According to HSEsol, nickel incorporated on the tungsten sublattice in barium tungstate in C2/c (1 out of 4) has a computed widest DOS gap near the Fermi level EF of 1.724 eV, a computed gap between the highest occupied and lowest unoccupied levels of 1.724 eV, a total spin magnetic moment of the cell of 4 μ_B and a largest on-site spin moment of 1.101 μ_B.
According to HSE06+D3, a 2D sheet of TlCl2Br in Cm (2L) has a mean nearest-neighbor separation of 2.633 Å, a thickness d from the bottommost to the topmost atom of 9.461 Å and an average interlayer distance d of 6.377 Å.
At the optB88-vdW level, the (110) face of intermetallic Ta8Co in I4/mmm (slab thickness = 13.5 Å) shows an electronic density of states near the Fermi level (within about 0.2 eV) of 0.944 states/eV per atom.
According to PET-OMat-S (machine-learned potential), a neutral boron interstitial defect in intermetallic Ti3Rh2In3 in P-62m (24-atom simulation cell, with respect to the elemental phases) has a defect formation enthalpy ΔHf of 0.78 eV.
At the r²SCAN level, Sc4Te4Se in P-1 shows an electronic density of states near the Fermi level (within about 0.4 eV) of 0.468 states/eV per atom.
According to HSE06, bromine incorporated on the sulfur sublattice (site 3 of 3) in lanthanum silver tin sulfide (La3AgSnS7) in P6_3 (1 out of 28) (remark: doubtful: it includes the strain energy of another functional's geometry) has a substitution energy E_sub of 1.30 eV.
According to PET-MAD-S 1.6+D3(BJ) (machine-learned potential), the (110) face of francium hafnium telluride (Fr4HfTe4) in I-42m (slab thickness = 5.5 Å) has a surface formation energy of 0.26 J/m^2.
At the HSE06 level, ordered Ba0.5Sr0.5MgIn3 in C222 shows an electronic density of states near the Fermi level (within about 0.4 eV) of 0.252 states/eV per atom, a Hill shear modulus of 28.77 GPa, a polycrystalline Young's modulus (Hill) of 69.37 GPa, a max. Γ phonon freq. (computed cell) of 209.0 cm⁻¹, a Voigt-Reuss-Hill Poisson ratio ν_VRH of 0.205 and an aggregate compressional wave velocity VP of 3.744 km/s.
According to HSE06, the (001) surface of LiAlH4 in I41/a (5.2 Å film) has a surface formation energy of 0.13 J/m^2.
Experiment gives GdNiO3 (Pnma) a saturation moment per atom of 1.5 μB (powder, in a saturating field, 2 K, magnetization to 14 T). According to HISS, orthorhombic gadolinium nickelate has a net magnetic moment μ of 1.60 Bohr magnetons per atom.
According to HSE06, intermetallic Ca6AuZn5 in Cmmm (remark: doubtful: it includes the strain energy of another functional's geometry) has a ΔHf of -0.27 eV atom⁻¹.
According to HSEsol, the (001) face of BaAs2P in C2/m (slab thickness = 9.0 Å) has a computed minimum vertical band gap of 0.470 eV.
At the HSE06 level, a (10-10) slab of intermetallic CaSn2 (about 12 Å thick, with lead in place of the outermost tin) (remark: doubtful: this k-mesh is coarse for a metal) shows a work function φ of 4.18 eV.
According to r²SCAN+SOC, the (001) surface of Ti5Ru6Al in Immm (12.9 Å film) has a work function φ of 4.58 eV.
According to BEEF-vdW, the (110) surface of BaCaCdPAs in Cmc21 (12.7 Å film) has an electron affinity χ of 2.51 eV.
According to BEEF-vdW, magnesium vanadium oxide (Mg5VO6) in C2/m has a largest on-site spin moment of 2.592 μ_B.